Computed values

When NbCu2 [P63/mmc] is calculated with PET-MAD-S 1.6 (machine-learned potential), the atomic volume is 13.6 Å³ per atom.
We ran MACE-MPA-0 (machine-learned potential) on PtCu4Ga [P-3m1] and found that its atomic volume is 13.1 Å³ per atom.
When Pd2Pt [P-1] is calculated with DFT-r2SCAN, the atomic volume is 15.0 Å³ per atom.
When Pt3Te2Se [R32] is calculated with DFT-r2SCAN, the atomic volume is 20.9 Å³ per atom.
We ran DFT-r2SCAN on CoMn [Pm-3m] and found that its atomic volume is 11.5 Å³ per atom.
When Y5Sn3 [I4/mcm] is calculated with PET-MAD-S 1.6 (machine-learned potential), the atomic volume is 27.9 Å³ per atom. Measurements on Y5Sn3 (P63/mcm) find a volume of 28.03 Å³/atom (diffraction).
We ran DFT-r2SCAN on RbCdSbBr2Cl4 [C2] and found that its atomic volume is 34.3 Å³ per atom.
We ran r2SCAN+rVV10 on Zr4CoRu3Si4 [P-1] and found that its atomic volume is 15.7 Å³ per atom.
When Zn2PAt [I-42d] is calculated with DFT-r2SCAN, the atomic volume is 26.7 Å³ per atom.
When Ta2Nb5Co6 [R-3m] is calculated with DFT-PBEsol, the atomic volume is 13.9 Å³ per atom.
When BaLa2SnO6 [P21/c] is calculated with DFT-HSE06, the atomic volume is 16.3 Å³ per atom.
When LaCuSTe [P21/c] is calculated with DFT-HSE06, the atomic volume is 23.7 Å³ per atom. When it is measured, the volume is 23.46 Å³/atom (153 K, diffraction).
When CuZnCdInS4 [I-4] is calculated with DFT-PBEsol, the atomic volume is 21.3 Å³ per atom.
When NaLi4NBr2 [R-3m] is calculated with MACE-MPA-0 (machine-learned potential), the atomic volume is 16.7 Å³ per atom.
When Mg2GeSiAs4 [I-4] is calculated with MS1, the atomic volume is 24.3 Å³ per atom.
We ran PET-OMAD-S (machine-learned potential) on W3MoC4 [P-6m2] and found that its atomic volume is 10.3 Å³ per atom.